## tetragonal Ba4GeP (space group P4/mmm, tetragonal), arsenic substitutional on phosphorus, substitution level 1/4
AM05 results
remark: doubtful: it includes the strain energy of another functional's geometry
substitution energy: -0.19 eV

## W2Ru5Cu (space group Amm2)
r²SCAN results
near-Fermi-level density of states (DOS, window half-width ≈ 0.4 eV): 0.723 states/eV per atom

## tetragonal Be2Y2SiO7 (space group P-421m, tetragonal)
HSE06 results
a: 7.273 Å
lattice parameter c: 4.750 Å
calculated density: 4.440 g/cm³
average distance from each atom to its closest neighbor: 1.706 Å
min. internuclear distance: 1.560 Å
measured: a = 7.281, c = 4.755 Å (diffraction), density = 4280 kg/m³

## cubic YRuGa3 (space group Pm-3m, cubic), lead substitutional on gallium (14-fold site), substitution level 1/18
r²SCAN results
near-Fermi-level density of states (DOS, window half-width ≈ 0.4 eV): 0.373 states/eV per atom